Calculated properties

We ran hybrid DFT (HSE06) on CuP2S6 (C2/c) and found that its calculated lowest direct bandgap is 0.33 eV.
We ran hybrid DFT (HSE06) on Al2Ba3MoO8 (P-3m1, No. 164) and found that its calculated lowest direct bandgap is 1.82 eV.
Experimentally, O15Sr5Ta4 (P-3m1) has a band gap of 4.75 eV (powder) and a band gap of 4.75 eV (hexagonal, powder). When O15Sr5Ta4 (P-3m1, No. 164) is calculated with hybrid DFT (HSE06), the calculated lowest direct bandgap is 4.52 eV, the calculated band-gap energy (incl. SOC) is 4.39 eV and the calculated minimum direct band gap with spin-orbit coupling is 4.42 eV.
When ordered RbHg0.5Cd0.5Cl3 (I4/m, No. 87) is calculated with hybrid DFT (HSE06), the calculated lowest direct bandgap is 2.33 eV, the calculated band-gap energy (incl. SOC) is 2.30 eV and the calculated minimum direct band gap with spin-orbit coupling is 2.30 eV.
We ran hybrid DFT (HSE06) on S7Sn2Sr3 (Pbam, No. 55) and found that its calculated lowest direct bandgap is 1.34 eV, its calculated band-gap energy (incl. SOC) is 1.21 eV and its calculated minimum direct band gap with spin-orbit coupling is 1.34 eV.
We ran hybrid DFT (HSE06) on Br8Mn2Pt (C2/m, No. 12) and found that its calculated lowest direct bandgap is 2.37 eV and its calculated band-gap energy (incl. SOC) is 2.22 eV.
When DyHBr2 (R3m) is calculated with r2SCAN+rVV10 (remark: 4f levels left out), the calculated lowest direct bandgap is 4.15 eV.
We ran hybrid DFT (HSE06) on Mg2Al4Si5O18 (P1) and found that its calculated lowest direct bandgap is 6.27 eV and its calculated band-gap energy (incl. SOC) is 6.27 eV.
We ran hybrid DFT (HSE06) on NiPt3O6 (Cmmm) and found that its calculated lowest direct bandgap is 1.15 eV and its calculated band-gap energy (incl. SOC) is 1.03 eV.
When AsBeKO4 (I-4, No. 82) is calculated with hybrid DFT (HSE06), the calculated lowest direct bandgap is 6.46 eV and the calculated band-gap energy (incl. SOC) is 6.46 eV.
When CsDyO8Se2 (P-3, No. 147) is calculated with hybrid DFT (HSE06) (remark: 4f levels left out), the calculated lowest direct bandgap is 6.24 eV.
When CsAuSe (Cmcm) is calculated with hybrid DFT (HSE06), the calculated lowest direct bandgap is 2.87 eV, the calculated band-gap energy (incl. SOC) is 2.49 eV and the calculated minimum direct band gap with spin-orbit coupling is 2.77 eV.
When CsHF3 (P21/c) is calculated with hybrid DFT (HSE06), the calculated lowest direct bandgap is 4.19 eV and the calculated band-gap energy (incl. SOC) is 4.16 eV.
We ran hybrid DFT (HSE06) on GdIO (P4/nmm, No. 129) and found that its calculated lowest direct bandgap is 4.69 eV and its calculated band-gap energy (incl. SOC) is 4.17 eV.
When FrRuCl6 (R-3m) is calculated with hybrid DFT (HSE06), the calculated lowest direct bandgap is 1.60 eV.
We ran hybrid DFT (HSE06) on K2Se4TbY (P2/m, No. 10) (remark: 4f levels left out) and found that its calculated lowest direct bandgap is 2.72 eV.
When Rb4Pa3Si4O17 (C2/m) is calculated with hybrid DFT (HSE06), the calculated lowest direct bandgap is 0.45 eV.
When Cl6CoKRh (C2, No. 5) is calculated with hybrid DFT (HSE06), the calculated lowest direct bandgap is 3.56 eV.
When Ba6BiP3 (P21/m, No. 11) is calculated with hybrid DFT (HSE06), the calculated lowest direct bandgap is 0.97 eV, the calculated band-gap energy (incl. SOC) is 0.78 eV and the calculated minimum direct band gap with spin-orbit coupling is 0.78 eV.
When CsH6IrZn (P312, No. 149) is calculated with hybrid DFT (HSE06), the calculated lowest direct bandgap is 3.91 eV, the calculated band-gap energy (incl. SOC) is 3.62 eV and the calculated minimum direct band gap with spin-orbit coupling is 3.72 eV.
When C8H8Ag2N6O11Zn (P-1, No. 2) is calculated with hybrid DFT (HSE06), the calculated lowest direct bandgap is 3.85 eV and the calculated band-gap energy (incl. SOC) is 3.78 eV.
We ran hybrid DFT (HSE06) on Ag3LiO6Ru2 (C2/m, No. 12) and found that its calculated lowest direct bandgap is 1.43 eV.
When BaO12Rh2Se4 (P2/c, No. 13) is calculated with DFT (r2SCAN), the calculated lowest direct bandgap is 1.95 eV.
When K2Mg(H2P2O7)2·2H2O (P-1) is calculated with hybrid DFT (HSE06), the calculated lowest direct bandgap is 7.37 eV and the calculated band-gap energy (incl. SOC) is 7.37 eV.
When CsCdFe2Cl8 (P-1) is calculated with hybrid DFT (HSE06), the calculated lowest direct bandgap is 1.26 eV.
When C9H10N4O2S (P-1) is calculated with hybrid DFT (HSE06), the calculated lowest direct bandgap is 3.92 eV and the calculated band-gap energy (incl. SOC) is 3.86 eV.
We ran hybrid DFT (HSE06) on HfSe6Tb2Tl2 (C2/m, No. 12) (remark: 4f levels left out) and found that its calculated lowest direct bandgap is 2.50 eV, its calculated band-gap energy (incl. SOC) is 1.61 eV and its calculated minimum direct band gap with spin-orbit coupling is 2.37 eV.
We ran hybrid DFT (HSE06) on AgCl6Cs2V (C2/m, No. 12) and found that its calculated lowest direct bandgap is 2.55 eV.
In experiments on OPb (P4/nmm), the smallest direct gap is 2.84 eV (300 K, optical absorption). In experiments on OPb (phase not stated), the band gap is 2.8 eV. When OPb (Aem2, No. 39) is calculated with r2SCAN+rVV10, the calculated lowest direct bandgap is 2.31 eV and the calculated band-gap energy (incl. SOC) is 1.87 eV.
We ran hybrid DFT (HSE06) on RuVCl6 (P31m) and found that its calculated lowest direct bandgap is 1.59 eV.
When AgCuNa4P2 (C2/m, No. 12) is calculated with hybrid DFT (HSE06), the calculated lowest direct bandgap is 1.41 eV and the calculated band-gap energy (incl. SOC) is 1.34 eV.
We ran hybrid DFT (HSE06) on Cs2Pb3F8 (C2/m) and found that its calculated lowest direct bandgap is 4.60 eV, its calculated band-gap energy (incl. SOC) is 4.22 eV and its calculated minimum direct band gap with spin-orbit coupling is 4.35 eV.